Calculated properties

r2SCAN+rVV10 predicts that the Co2Ni3Cu(0001) surface (#164) (12.1 Å thick film) has a calculated band-gap energy of 0.00 eV.

DFT (PBEsol) gives a neutral O vacancy (next to 2 Mg and 2 Zn) in MgCdZn2O4 (Pmm2) (32-atom cell, from the pure elements) a ΔE_f of 4.72 eV.

DFT (r2SCAN) predicts that the CsReCl6(11-20) surface (#148) (9.3 Å thick film) has an electron affinity (EA) of 6.36 eV.

r2SCAN+SOC gives Au2Cu2SnSb (I4mm) a DOS within ~0.4 eV of E_F of 0.317 states/eV per atom.

hybrid DFT (HSE06) gives neutral antisite Sc on the vanadium sublattice in BaScV2O8 (#164) (36-atom supercell) a total spin moment per cell of 5 Bohr magnetons and a max. atomic spin moment m_s of 1.353 Bohr magnetons.

DFT (PBEsol) predicts that RhPdNiAl (#216) has a DOS within ~0.4 eV of E_F of 1.153 states/eV per atom, a spin polarization near the Fermi level of -46.84 % and a max. atomic spin moment m_s of 0.620 Bohr magnetons.

DFT (r2SCAN) predicts that the Y2Al3Si2(0 0 1) surface (#12) (19.3 Å thick film) has a calculated band-gap energy of 0.00 eV.

hybrid DFT (HSE06) gives Pd incorporated on the Au sublattice in Hf3Ir2Au3 (#189) (substitution level 1/9) (remark: doubtful: it includes the strain energy of another functional's geometry) a substitution energy of -0.49 eV.

r2SCAN+D3(BJ) gives vanadium incorporated on the Ti sublattice in Zr2TiGeO8 (#21) (substitution level 1/4) a total spin moment per cell of 1 Bohr magnetons and a max. atomic spin moment m_s of 0.814 Bohr magnetons.

DFT (r2SCAN) predicts that Ga incorporated on the Fe sublattice in Ba3FeO4 (#167) (substitution level 1/4) has a calculated largest gap near E_F of 1.449 eV and a calculated gap between the highest occupied and lowest unoccupied levels of 0.000 eV.

rMS-RPBEl gives the PdNi4(1 0 0) surface (#12) (10.8 Å thick film) a magnetic moment of 0.68 μB/atom.

HSEsol gives Bi10Se3 (#166) a calculated gap between the highest occupied and lowest unoccupied levels of 0.000 eV.

DFT (r2SCAN) predicts that the RbCuCl3(1 0 0) surface (#140) (7.0 Å thick film) has an average nearest-neighbor distance of 2.448 Å, a slab thickness between the outermost nuclei of 6.431 Å and a minimum distance between any two atoms of 2.167 Å.

DFT (PBEsol) predicts that rock-salt SrS (#225) has a V/N of 26.7 Å3/atom. Experiment gives it a volume of 27.14 Å³/atom (diffraction).

DFT (PBEsol) gives a (0001) film of MgFe6Ge4 (about 13 Å thick (on the ordered crystal's own axes), with Pb for the outermost Ge) a calculated band-gap energy of 0.00 eV.

hybrid DFT (HSE06) gives MgVO3 (#63) a calculated gap between the highest occupied and lowest unoccupied levels of 4.092 eV and a max. atomic spin moment m_s of 0.793 Bohr magnetons.

DFT (r2SCAN) predicts that the RuPt(11-20) surface (#166) (5.4 Å thick film) has a DOS within ~0.2 eV of E_F of 1.570 states/eV per atom.

DFT (r2SCAN) gives Ca3AgIn2 (#123) a unit-cell parameter a of 3.785 Å, a unit cell dimension c of 11.40 Å, a crystal density of 4.653 g/cm^3, an average nearest-neighbor distance of 3.260 Å and a minimum distance between any two atoms of 3.218 Å.

hybrid DFT (HSE06) predicts that H incorporated on the O sublattice (site 1 of 4) in monoclinic LaVO4 (substitution level 1/16) has a calculated largest gap near E_F of 2.862 eV, a calculated gap between the highest occupied and lowest unoccupied levels of 2.862 eV, a total spin moment per cell of 1 Bohr magnetons and a max. atomic spin moment m_s of 0.725 Bohr magnetons. As measured, undoped LaVO4 (monoclinic monazite, P21/c) has a band gap of 3.4 eV (powder, 300 K, diffuse reflectance).

DSH predicts that Pt incorporated on the Si sublattice (6-fold site) in cubic Si3N4 (x_Pt = 4.17%) has a calculated largest gap near E_F of 5.241 eV and a calculated gap between the highest occupied and lowest unoccupied levels of 5.241 eV. As measured, undoped Si3N4 (γ, spinel, Fd-3m) has a band gap of 5.05 eV.

DFT (r2SCAN) predicts that a neutral vacancy on the In sublattice in Zr4InGeN2 (#187) (32-atom supercell) has a mean radial displacement of the defect's first coordination shell (positive outward) of -0.013 Å and a maximum host-atom displacement of 0.081 Å.

DFT (r2SCAN) gives YScPd4Sn2 (#166) a unit-cell parameter a of 4.656 Å and a unit cell dimension c of 23.64 Å.

r2SCAN+SOC gives CaY2In9 (#123) a DOS within ~0.4 eV of E_F of 0.433 states/eV per atom.

DFT (PBEsol) predicts that B incorporated on the C sublattice in Y2CN2O2 (#194) (substitution level 1/6) has a total spin moment per cell of 1 Bohr magnetons and a max. atomic spin moment m_s of 0.167 Bohr magnetons.

HSEsol gives the SrCoNiP2(1 0 0) surface (#119) (7.6 Å thick film) a magnetic moment of 0.14 μB/atom.

HSE06+D3(BJ) predicts that ZrTaSe2Te2 (#164) has a second-order elastic constant C33 of 79.44 GPa, a second-order elastic constant C44 of 31.94 GPa and a Poisson's ratio (Hill) of 0.175.

r2SCAN+rVV10 predicts that PtNi3 (#139) has a DOS within ~0.4 eV of E_F of 1.114 states/eV per atom, a spin polarization near the Fermi level of -75.33 % and a max. atomic spin moment m_s of 0.870 Bohr magnetons.

PET-OMAD-S (machine-learned potential) gives a neutral vacancy on the Zn sublattice (site 2 of 2) in Zn3GeSb4 (#121) (pure-element reservoirs, 32-atom supercell) a ΔE_f of 1.24 eV.

DFT (r2SCAN) gives Ni substituting for Zn in chalcopyrite ZnGeAs2 (I-42d) (10% Ni) (remark: doubtful: the moment doesn't fit the electron count, so bands are partly filled on this k-mesh) a total spin moment per cell of 1.185 Bohr magnetons and a max. atomic spin moment m_s of 0.710 Bohr magnetons.

hybrid DFT (HSE06) predicts that the BaSc4Al5(1 0 1) surface (#123) (13.6 Å thick film) has a calculated band-gap energy of 0.00 eV.

DFT (r2SCAN) gives the SrMg2PtIn(1 0 0) surface (#107) (8.7 Å thick film) a specific surface energy of 0.84 J m-2.

AM05 predicts that Ti substituting for Nb (site 1 of 2) in ZrNb2VN4 (Pmm2) (1 in 8) (remark: doubtful: it includes the strain energy of another functional's geometry) has a substitution energy of -1.02 eV.